Task: estimate the WC result for rhombohedral Pt₄NiCoRu₂ in R3̄m (on the lattice of Ru2CoNiAl4).
Answer: DOS near E_F (about ±0.2 eV) 1.355 states/eV per atom, degree of spin polarisation around E_F -4.76 % and maximum spin magnetic moment on a single atom 1.276 μB

Task: estimate the PBEsol result for Sr2MnS4 in I4/mmm (+2.4% biaxial strain in the (001) plane).
Answer: magnetization M 0.5 μB/atom

Task: estimate the r²SCAN+D3(BJ) result for Sb in Pm-3m (at 8 GPa) (remark: doubtful).
Answer: DOS near E_F (about ±0.2 eV) 0.390 states/eV per atom

Q: What does HSE06@PBE give for trigonal Mo₂S₃Se in P3m1?
A: The calculated energy band gap is 1.2 eV.
Experimentally, Mo2S3Se (alloy, P63/mmc) has an optical gap of 1.79 eV (1 layer, photoluminescence).

Q: What does PBE give for a freestanding sheet of MoTe₂ (+4.8% uniaxial strain along a shortest lattice vector) (remark: without LO-TO splitting)?
A: The maximum zone-center phonon frequency (no LO-TO splitting) is 276 cm-1.

Q: What does MACE-MPA-0 (machine-learned potential) give for rhombohedral RuLaSr₂O₆ in R3̄ (-1.5% biaxial strain in the (11-20) plane)?
A: The strain-induced change in total energy is 3.926 meV atom⁻¹ and the ⟨σ_∥⟩ (tension positive) is -2.834 GPa.

Q: What does GW (G0W0@LDA) give for tetragonal Rb₂BrCl in P4/mmm?
A: The calculated minimum vertical band gap is 6.826 eV.

Task: estimate the AM05 result for 3C-SiC.
Answer: cell volume per atom 10 Å³/atom
Experimentally, it has a volume of 10.35 Å³/atom (diffraction).

Task: estimate the r²SCAN result for hexagonal GeSe₂ in P6₂22.
Answer: m_e* 0.09 m_e

Q: What does PBE give for rhombohedral InScY₂N₄ in R3m (+0.5% biaxial strain in the (11-20) plane)?
A: The length of lattice vector a is 3.397 Å, the lattice constant c is 32.77 Å, the density ρ is 6.011 g cm⁻³, the mean nearest-neighbor separation is 2.362 Å, the smallest first-neighbour distance of scandium is 2.292 Å and the maximum distance from Sc to its first-shell neighbors is 2.376 Å.

Task: estimate the PBE result for hexagonal Mn₂SeTe in P6̄m2 (-1.2% biaxial strain in the (0001) plane).
Answer: length of lattice vector a 3.874 Å, lattice constant c 6.397 Å, density ρ 6.321 g cm⁻³, mean nearest-neighbor separation 2.717 Å, smallest first-neighbour distance of tellurium 2.819 Å and maximum distance from Te to its first-shell neighbors 2.819 Å

Q: What does PBEsol give for Ag in Fm-3m (+3% uniaxial strain along [110])?
A: The cell volume per atom is 17 Å³/atom.
As measured, unstrained Ag (Fm-3m) has a volume of 17.05 Å³/atom (293 K, diffraction).